According to PBE, ZrBaF6 in Cmme has a calculated direct band gap of 6.52 eV.
At the HSE06 level, IrCu3H6 in R-3m shows a calculated direct band gap of 3.19 eV.
According to HSE06, HgNaKTe2 in I-4m2 has a calculated direct band gap of 0.90 eV.
According to HSE06, Si16Sb8As30Te9 in P-3 has a calculated direct band gap of 0.54 eV.
According to HSE06, PaF5 in I4/m has a calculated direct band gap of 6.61 eV.
According to r²SCAN+rVV10, SrCs2ICl3 in Pnma has a calculated direct band gap of 4.62 eV.
When GeI2 (P-3m1) is measured, the band gap is 2.59 eV (optical measurement). According to HSE06, GeI2 in P41212 has a calculated direct band gap of 2.32 eV.
At the r2SCAN level, RbLuSe2O8 in P-3m1 shows a calculated direct band gap of 4.73 eV.
According to PBE+U, CoCrO5P in C2/c has a calculated direct band gap of 2.17 eV.
According to HSE06, HfAl2Se4 in P3m1 has a calculated direct band gap of 2.01 eV.
According to r2SCAN, Ag4K2Se3 in C2/m has a calculated direct band gap of 0.23 eV.
At the HSE06 level, Li3Nd2ErSe2S4 in P-3m1 (remark: 4f levels left out) shows a calculated direct band gap of 3.20 eV and a calculated band gap including spin-orbit coupling of 2.13 eV.
Experimentally, BaLiF3 (Pm-3m) has a band gap of 9.8 eV. At the HSE06 level, inverse perovskite BaLiF3 shows a calculated direct band gap of 8.78 eV.
According to HSE06, CaBr2 in R-3m has a calculated direct band gap of 5.84 eV.
When Sr2Sb2O2S3 (P21/c) is measured, the band gap is 2.44 eV (powder, diffuse reflectance). According to HSE06, Sr2Sb2O2S3 in P-1 has a calculated direct band gap of 2.24 eV.
According to HSE06, WLaBaCsO6 in F-43m has a calculated direct band gap of 3.95 eV.
At the HSE06 level, BiCaNa in P-62m shows a calculated direct band gap of 0.74 eV.
According to HSE06, CdSmCsTe3 in Cmcm (remark: 4f levels left out) has a calculated direct band gap of 2.27 eV.
According to r2SCAN, LaB3O6 in P21 has a calculated direct band gap of 5.29 eV.
At the HSE06 level, CrBaS2 in P4/nmm shows a calculated direct band gap of 1.10 eV.
At the HSE06 level, PbLiBr3 in R3c shows a calculated direct band gap of 4.41 eV.
According to HSE06, W2LuNaO8 in P-3m1 has a calculated direct band gap of 6.30 eV.
According to HSE06, RaBa2(O2)3 in I4/mmm has a calculated direct band gap of 3.86 eV.
At the PBE level, K2MnCrS4 in I-4 shows a calculated direct band gap of 0.33 eV.